{"formula": "TiS2", "sg": "#160", "xc": "LDA", "D(E) averaged from about 0.2 eV below to about 0.2 eV above E_F [states/eV per atom]": 0.659, "⟨v_F⟩ [10⁵ m/s]": 1.838}
{"formula": "CsBeBr3", "sg": "#36", "xc": "PBEsol", "average electron effective mass [mₑ]": 0.34}
{"formula": "CdO", "sg": "Fm-3m", "measured": "volume = 12.95 Å³/atom (diffraction)", "xc": "HSE06+D3(BJ)", "atomic volume [Å³ per atom]": 12.6}
{"formula": "RuCoAl", "sg": "#63", "case": "(001) biaxial strain, ε_∥ = +1.6%, ε_⊥ = 0", "xc": "PET-OMat-S (machine-learned potential)", "lowest ω_opt(Γ) (< 0 if imaginary) [cm-1]": 30.32}
{"formula": "LiY2AuO2Te2", "sg": "#115", "case": "uniaxial strain ∥ [100]: +1.6%", "xc": "r²SCAN", "lowest ω_opt(Γ) (< 0 if imaginary) [cm-1]": 27.61}
{"formula": "CuScO2", "sg": "#33", "case": "in the CuGaO2 lattice", "measured": "unstrained CuScO2 (3-layer polytype, R-3m): optical gap = 3.88 eV (powder, UV-vis absorption spectra)", "xc": "B1WC", "calculated lowest direct band-gap energy E_dir [eV]": 2.710}
{"formula": "TaNiGa", "sg": "F-43m", "case": "+1% biaxial strain in the (001) plane", "xc": "r²SCAN", "atomic volume [Å³ per atom]": 15.6}
{"formula": "τ-MnAl", "case": "uniaxial strain ∥ [100]: +0.5%", "xc": "HSE06", "remark": "doubtful", "lowest ω_opt(Γ) (< 0 if imaginary) [cm-1]": 250.6}
{"formula": "Rb3SeO4H", "sg": "P-43m", "case": "on the lattice of Cs3SeO4H", "xc": "r²SCAN", "low-frequency dielectric constant": 9.9}
{"formula": "Ta8Si3C", "sg": "P-3m1", "xc": "PBEsol", "formation energy from the elements [eV per atom]": -0.03}
{"formula": "InScB2Sb4", "sg": "#121", "xc": "BEEF-vdW", "atomic volume [Å³ per atom]": 25.4}
{"formula": "K3Sc3Se2STe3", "sg": "#8", "xc": "r²SCAN", "mean clamped-ion dielectric constant": 6.603, "n_avg (long-wavelength limit, mean over directions)": 2.570}
{"formula": "Ag2LuBiTe4", "sg": "#10", "xc": "PBEsol", "incompressibility [GPa]": 59}
{"formula": "Y3CuGa2Al3", "sg": "#189", "xc": "PET-OMAD-S (machine-learned potential)", "Hill shear modulus [GPa]": 54.39, "Hill-averaged Young's modulus [GPa]": 132.6, "C11 [GPa]": 136.0, "C12 [GPa]": 45.27, "C13 [GPa]": 52.04, "C33 [GPa]": 137.0}
{"formula": "TiSi3C4", "sg": "#115", "xc": "PBEsol", "incompressibility [GPa]": 205}
{"formula": "K2MnF2Cl4", "sg": "#139", "xc": "r²SCAN", "formation energy from the elements [eV per atom]": -2.12}
{"formula": "Ag3PS2Te2", "sg": "C2", "xc": "r²SCAN", "directional harmonic mean hole mass ⟨1/m_h*⟩⁻¹ [mₑ]": 0.539}
{"formula": "Sr3AsClBr2", "sg": "#123", "xc": "PBEsol", "Debye characteristic temperature from elastic data [K]": 239.9}
{"formula": "La3EuPo4", "sg": "#221", "xc": "PBEsol", "ν (Hill average)": 0.308, "speed of sound (longitudinal, polycrystalline) [km s⁻¹]": 3.092, "transverse sound velocity v_t of the polycrystalline aggregate [km s⁻¹]": 1.630, "Debye characteristic temperature from elastic data [K]": 165.8}
{"formula": "TaBiO5", "sg": "#15", "xc": "r²SCAN", "average electron effective mass [mₑ]": 1.22}
{"formula": "SrO2", "sg": "Immm", "case": "+2% uniaxial strain along [100], other dimensions held", "xc": "DD-r2SCANH", "calculated lowest direct band-gap energy E_dir [eV]": 6.171}
{"formula": "TiTa2Mo6", "sg": "P-31m", "xc": "HSE06", "formation energy from the elements [eV per atom]": -0.11}
{"formula": "Sr2CN2F2", "sg": "#164", "xc": "optB88-vdW", "remark": "doubtful", "directional harmonic mean hole mass ⟨1/m_h*⟩⁻¹ [mₑ]": 6.088}
{"formula": "Ag2HgSiSTe3", "sg": "#8", "xc": "rev-vdW-DF2", "lowest ω_opt(Γ) (< 0 if imaginary) [cm-1]": 19.63}
{"formula": "LaCdSi", "sg": "#109", "case": "in the LaAgSi lattice", "xc": "PET-OMAD-S (machine-learned potential)", "remark": "without LO-TO splitting", "top zone-centre optical mode [cm-1]": 344}
{"formula": "InGa4Bi5", "sg": "#119", "xc": "SevenNet-l3i5 (machine-learned potential)", "formation energy from the elements [eV per atom]": 0.03}
{"formula": "Rb2NaAgTiSe4", "sg": "C222", "xc": "BEEF-vdW", "atomic volume [Å³ per atom]": 33.1}
{"formula": "TiNbSi2", "sg": "#71", "xc": "RPA@r2SCAN", "remark": "doubtful: it includes the strain energy of another functional's geometry", "formation energy from the elements [eV per atom]": -0.40}
{"formula": "Zr4Hf3TiGe4", "sg": "#121", "xc": "r²SCAN", "lowest ω_opt(Γ) (< 0 if imaginary) [cm-1]": 71.06}
{"formula": "Cd4SSe2Te", "sg": "P-4m2", "xc": "HSE06", "formation energy from the elements [eV per atom]": -0.71}
{"formula": "ScCu2Ga", "sg": "P4/mmm", "measured": "ScCu2Ga (Fm-3m): volume = 14.59 Å³/atom (diffraction)", "xc": "TM", "atomic volume [Å³ per atom]": 14.8}
{"formula": "AgAuAl2O4", "sg": "#187", "case": "uniaxial strain ∥ [0001]: +1%", "xc": "PBEsol", "remark": "without LO-TO splitting", "top zone-centre optical mode [cm-1]": 769}